{"compound": "ferrous fluoride (FeF2)", "space_group": "C2/m, No. 12", "system": "(110) facet, film 6.5 angstroms in thickness", "method": "HSE06", "remark": "not the ground state", "calculated electronic band gap [eV]": 2.85}
{"compound": "Fe2Co3Ga", "space_group": "P-3m1, No. 164", "system": "(10-10) facet, film 3.4 angstroms in thickness", "method": "HSE06", "calculated electronic band gap [eV]": 0.00}
{"compound": "Sc2V2O7", "space_group": "C2/m, No. 12", "method": "r2SCAN+SOC", "remark": "doubtful: the cells may differ in a second way, such as a distortion that only some of them made, so their differences needn't come from the stated change", "calculated electronic band gap [eV]": 0.44}
{"compound": "ZrCd", "space_group": "P4/nmm, No. 129", "system": "(100) facet, film 9.2 angstroms in thickness", "method": "HSE06", "calculated electronic band gap [eV]": 0.00}
{"compound": "Sn4C2AsSe", "space_group": "Amm2, No. 38", "method": "PBEsol", "calculated electronic band gap [eV]": 0.00}
{"compound": "Ge3SeTe2", "space_group": "P3m1, No. 156", "system": "(11-20) facet, film 6.1 angstroms in thickness", "method": "LAK", "calculated electronic band gap [eV]": 0.86}
{"compound": "K2MgGeSe4", "space_group": "I-42m, No. 121", "system": "(001) facet, film 10.0 angstroms in thickness", "method": "r2SCAN", "calculated electronic band gap [eV]": 0.79}
{"compound": "WSi3C4", "space_group": "Cm, No. 8", "system": "(010) facet, film 7.7 angstroms in thickness", "method": "SG4", "calculated electronic band gap [eV]": 0.00}
{"compound": "Hf2PtNiSi2", "space_group": "R3m, No. 160", "system": "(11-20) facet, film 8.3 angstroms in thickness", "method": "LDA", "remark": "doubtful: the gap is so narrow that the bands may be crossed or inverted", "calculated electronic band gap [eV]": 0.12}
{"compound": "digallium triselenide (Ga2Se3)", "space_group": "C2/m, No. 12", "system": "isolated sheet, N = 2 layers", "method": "TASK", "calculated electronic band gap [eV]": 2.21, "experiment": "bulk Ga2Se3 (phase not stated): band gap = 1.9 eV"}
{"compound": "Ru2CoNi2Al5", "space_group": "P4mm, No. 99", "method": "HSEsol", "calculated electronic band gap [eV]": 0.00}
{"compound": "V5Al2", "space_group": "C2/m, No. 12", "system": "(100) facet, film 13.7 angstroms in thickness", "method": "PBEsol", "calculated electronic band gap [eV]": 0.00}
{"compound": "BaCu2Te2", "space_group": "Pnma, No. 62", "method": "BEEF-vdW", "calculated electronic band gap [eV]": 0.76}
{"compound": "Sr2ScBiO6", "space_group": "P2_1/c, No. 14", "system": "(010) facet, film 5.8 angstroms in thickness", "method": "HSE06", "calculated electronic band gap [eV]": 2.91}
{"compound": "HfTi3Rh4Si4", "space_group": "Pm", "method": "PBEsol", "calculated electronic band gap [eV]": 0.00}
{"compound": "CaNiSi2", "space_group": "Cmcm", "system": "(001) surface, 5.8 Å film", "method": "PBEsol+DMFT", "calculated electronic band gap [eV]": 0.00}
{"compound": "lanthanum antimonide (LaSb)", "system": "slab model of the (110) surface, around 15 angstroms thick, outermost lanthanum swapped out for yttrium", "method": "HSE03", "calculated electronic band gap [eV]": 0.00}
{"compound": "Sn3S5Se", "space_group": "P31m, No. 157", "system": "isolated sheet, N = 2 layers", "method": "HISS", "calculated electronic band gap [eV]": 2.49}
{"compound": "Ag2In3", "space_group": "P4/mbm, No. 127", "method": "HSE06", "calculated electronic band gap [eV]": 0.00}
{"compound": "Mg2LaAs2", "system": "(10-11) film, about 10 Å thick (on the ordered crystal's own axes), with Bi for the outermost As", "method": "HSE06", "calculated electronic band gap [eV]": 0.00}
{"compound": "NbCu2", "space_group": "I4/mmm, No. 139", "method": "optB86b-vdW", "calculated electronic band gap [eV]": 0.00}
{"compound": "BaCaPt", "space_group": "P4/nmm, No. 129", "method": "optPBE-vdW", "calculated electronic band gap [eV]": 0.00}
{"compound": "BaIrGaO6", "space_group": "P312, No. 149", "method": "PBEsol", "calculated electronic band gap [eV]": 0.00}
{"compound": "WPt2", "space_group": "Cmcm, No. 63", "system": "(001) facet, film 9.0 angstroms in thickness", "method": "HSE06", "calculated electronic band gap [eV]": 0.00}
{"compound": "ZrTaNb6", "space_group": "Amm2", "method": "HSE06", "calculated electronic band gap [eV]": 0.00}
{"compound": "CuAlBr4", "space_group": "C2", "method": "r2SCAN", "calculated electronic band gap [eV]": 2.90, "experiment": "CuAlBr4 (P-42c): optical gap = 4.39 eV (powder, diffuse reflectance onset)"}
{"compound": "Co2Ni3Si10", "space_group": "Immm, No. 71", "method": "revTPSS", "calculated electronic band gap [eV]": 0.00}
{"compound": "Hf2TiSnS8", "space_group": "C2/m, No. 12", "method": "HISS", "calculated electronic band gap [eV]": 1.58}
{"compound": "ScMnSi", "space_group": "Pnma, No. 62", "method": "r2SCAN", "calculated electronic band gap [eV]": 0.00}
{"compound": "BaMgAu2Zn", "space_group": "I-4m2, No. 119", "system": "(100) facet, film 8.7 angstroms in thickness", "method": "TM", "calculated electronic band gap [eV]": 0.00}
{"compound": "ordered ZnS0.75Te0.25", "space_group": "R3m, No. 160", "method": "HSE06", "calculated electronic band gap [eV]": 1.14}
{"compound": "Ni2Sn", "space_group": "P6_3/mmc, No. 194", "method": "HSE06", "calculated electronic band gap [eV]": 0.00}